Simulation summary

According to PBE, orthorhombic disilicon dinitride oxide (space group Cmc2₁) has a unit cell dimension a of 8.966 Å, a lattice parameter b of 5.549 Å, a unit-cell parameter c of 4.898 Å, a crystallographic density Dx of 2.731 g/cm3, an average nearest-neighbor distance of 1.678 Å and a mean Si–neighbor distance (4 nearest neighbors) of 1.714 Å. When it is measured, a = 8.843, b = 5.473, c = 4.835 Å (on the paper's own axes) and the density is 2.81 g/cm³ (orthorhombic, theoretical density).
At the PBEsol level, the (010) surface of PtPdTe4 (space group C2/m) (6.1 Å film) shows an E_vac − EF of 4.9 eV.